Computed values

As4 Se8 Si1 (F-43m), arsenic-on-silicon antisite
functional: HSE06
(1+/1-) level relative to the valence band maximum: 0.35 eV
(1+/1-) level's depth below the conduction band minimum: 0.68 eV

Fe1 Ga1 Mn1 Rh1 (P-4m2)
functional: r2SCAN+SOC
m_L(Fe) with spins along the c direction: 0.051 Bohr magnetons

CdCl2-type CoCl2, r2SCAN+U+rVV10 relaxed structure
functional: r2SCAN+DMFT at 600 K, paramagnetic
theoretical band-gap energy: 4.40 eV
measured: optical gap = 3.35 eV (single crystal, charge-transfer absorption edge)

Ag1 Ge1 Li2 (R-3m), hole carriers
functional: HSE06+SOC
S at carrier concentration 1e+21 cm⁻³ and T = 300 K: 3 μV K⁻¹

amorphous InGaZnO4, Si on O's site, mean over sites
functional: HSE06
remark: this method failed its lab check; a learned potential made the glass; only 1 of 6 sites gave a value
effective Hubbard correlation energy U of the defect in the -1 charge state: -0.99 eV

MgO (P63/mmc), electrons
functional: HSE06+SOC
S at carrier concentration 1e+18 cm⁻³ and T = 600 K: -474 μV K⁻¹
S at carrier concentration 1e+19 cm⁻³ and T = 600 K: -279 μV K⁻¹
S at carrier concentration 1e+20 cm⁻³ and T = 600 K: -109 μV K⁻¹

1T-TaS2/1L-PbI2 junction
functional: r2SCAN+rVV10 with HSE06 band edges
remark: this method failed a lab check: a barrier's change between two contacts, against spectra
φ_Bn: 0.921 eV

Ag2 Au2 Ba7 (Imm2)
functional: r2SCAN
zz component of the Au electric-field-gradient tensor in its principal axis system: -10.6 ×10²¹ V/m²
Au-site field-gradient asymmetry parameter: 0.69
Au quadrupolar coupling constant C_Q (absolute value): 141 MHz
highest Au NQR frequency: 75.6 MHz

CaMnBr4 (C2/m)
functional: r2SCAN+SOC
orbital magnetic moment of manganese with spins along the b axis: 0.012 Bohr magnetons
orbital moment μ_L of Mn with magnetisation parallel to [301]: 0.013 Bohr magnetons

Rb4SnO4 (P-1), holes
functional: r2SCAN+SOC
remark: The holes are so heavy that they may hop rather than move in bands, which the calculation assumes
(PF/τ)_max (900 K): 5.1 ×10¹⁰ W/(m K² s)

B1 Cu1 Ir2 (Cmcm), recoil-free γ-ray resonance absorption by iridium-193
functional: r2SCAN
Ir Mössbauer ΔE_Q: -2.36 mm/s
zz component of the Ir electric-field-gradient tensor in its principal axis system: -15.2 ×10²¹ V/m²
Ir-site field-gradient asymmetry parameter: 0.23

F5 Hg2 Si1 (Cm)
functional: r2SCAN+rVV10
zz component of the Hg electric-field-gradient tensor in its principal axis system: -28.9 ×10²¹ V/m²
Hg-site field-gradient asymmetry parameter: 0.36
Hg quadrupolar coupling constant C_Q (absolute value): 271 MHz
highest Hg NQR frequency: 138 MHz
zz component of the Si electric-field-gradient tensor in its principal axis system: 0.35 ×10²¹ V/m²
Si-site field-gradient asymmetry parameter: 0.54

BiAlBr6 (P-1), holes
functional: HSE06+SOC
(PF/τ)_max (900 K): 7.0 ×10¹⁰ W/(m K² s)

Ir1 Ru5 Tc2 (Amm2)
functional: r2SCAN
zz component of the Ir electric-field-gradient tensor in its principal axis system: -4.86 ×10²¹ V/m²
Ir-site field-gradient asymmetry parameter: 0.16
Ir quadrupolar coupling constant C_Q (absolute value): 96.0 MHz
highest Ir NQR frequency: 48.2 MHz

Au1 Bi4 Rh1 (C2/c)
functional: r2SCAN+rVV10
Rh-site field-gradient asymmetry parameter: 0.17
zz component of the Au electric-field-gradient tensor in its principal axis system: -16.2 ×10²¹ V/m²
Au-site field-gradient asymmetry parameter: 0.88
Au quadrupolar coupling constant C_Q (absolute value): 214 MHz
highest Au NQR frequency: 120 MHz

Au1 Mn2 Pd1 (Pmmm), recoil-free γ-ray resonance absorption by gold-197
functional: r2SCAN
Au Mössbauer ΔE_Q: -0.95 mm/s
zz component of the Au electric-field-gradient tensor in its principal axis system: -8.14 ×10²¹ V/m²
Au-site field-gradient asymmetry parameter: 0.79

Sr7Y6F31 (R3)
functional: r2SCAN
d_NN(Y–F): 2.23 Å
d_NN(Sr–F): 2.47 Å

Li2MnBr6 (P-31m)
functional: r2SCAN+SOC
m_L(Br) with spins along the c direction: 0.011 Bohr magnetons
orbital moment μ_L of Br with magnetisation parallel to [1 −1 0]: 0.012 Bohr magnetons

CaTiGeO5 (C2/c), O vacancy, site 4e at 0 0.07 0.25
functional: DD-RSH-CAM
remark: further charges may be stable; By its imaginary polar vibration the perfect crystal would distort at 0 K, and these numbers are for the undistorted form
(2+/1+) level's depth below the conduction band minimum: 1.26 eV

In1 Ir1 Ru1 Y2 (Imm2)
functional: r2SCAN
Ru-site field-gradient asymmetry parameter: 0.12

Au2 C3 Ti5 (R-3m), recoil-free γ-ray resonance absorption by gold-197
functional: r2SCAN
Au Mössbauer ΔE_Q: -3.45 mm/s
zz component of the Au electric-field-gradient tensor in its principal axis system: -32.5 ×10²¹ V/m²
Au-site field-gradient asymmetry parameter: 0.00

Ni5SnTe2 (I4/mmm)
functional: r2SCAN
Néel temperature: 49 K
mean-field ordering temperature: 62 K
Curie–Weiss temperature: 39 K

Ir1 O6 Sn1 Sr2 (P2_1/c), recoil-free γ-ray resonance absorption by iridium-193
functional: r2SCAN
Ir Mössbauer ΔE_Q: -4.45 mm/s
zz component of the Ir electric-field-gradient tensor in its principal axis system: -28.3 ×10²¹ V/m²
Ir-site field-gradient asymmetry parameter: 0.33

F-43m GaSb(100) on P-4m2 InGaSb2(001) [zincblende (100)], fit 4
functional: r2SCAN+rVV10
ideal work of separation: 1.70 J/m²